crystal  symmetry  system  theory  remark  result  experiment
SrAuGaN  P4/nmm  -  DFT (r2SCAN)  -  volume 19.0 Å³/atom  -
F$_{6}$Li$_{2}$Te  P$\bar{3}$1m  -  LDA+U  without LO-TO splitting  highest zone-center phonon 519 cm-1  -
CLaMgTi$_{2}$  P4/mmm  -  hybrid DFT (HSE06)  -  shear modulus (Hill average) 49.90 GPa; Young's modulus (Hill average) 127.3 GPa; elastic constant C11 163.3 GPa; elastic constant C12 100.3 GPa; elastic constant C13 27.15 GPa; elastic constant C33 216.3 GPa  -
AsB$_{4}$P$_{2}$Sb  Pmm2  -  GFN1-xTB (tight binding)  -  bulk modulus 147 GPa  -
Bi$_{2}$CaO$_{6}$  P$\bar{3}$1m  biaxially strained by -1% in the (0001) plane  MACE-MPA-0 (machine-learned potential)  -  lowest optical phonon at the zone centre (negative if imaginary) 66.41 cm⁻¹  -
I$_{2}$O$_{2}$Sr$_{2}$Zn  C2/m  -  r2SCAN+D3(BJ)-ATM  without LO-TO splitting  highest zone-center phonon 660 cm-1  -
CdHg$_{3}$S$_{4}$  P$\bar{4}$3m  -  DFT-PBEsol  -  lowest optical phonon at the zone centre (negative if imaginary) 23.46 cm⁻¹  -
cubic antiperovskite Ca3GeO  Pm-3m  at 4 GPa  DFT (r2SCAN)  -  lattice constant a 4.619 Å; density 3.519 g/cm³; mean distance to the nearest neighbour 2.501 Å; shortest distance from O to its first shell of neighbours 2.310 Å; longest distance from O to its first shell of neighbours 2.310 Å; change in volume -5.350 %  Ca3GeO (Pm-3m) at ambient pressure: a = 4.728 Å (diffraction)
Cu$_{6}$GaGe  P$\bar{6}$m2  -  DFT (r2SCAN)  -  density of states within about 0.2 eV of the Fermi level 0.304 states/eV per atom  -
CdN$_{2}$Ta  P4/mmm  -  hybrid DFT (HSE06)  doubtful: it includes the strain energy of another functional's geometry  formation energy 0.01 eV/atom  -
InIr$_{7}$  Fm$\bar{3}$m  -  vdW-DF-cx  without LO-TO splitting  highest zone-center phonon 244 cm-1  -
ScTaY  I4mm  -  optB88-vdW  -  volume 23.6 Å³/atom  -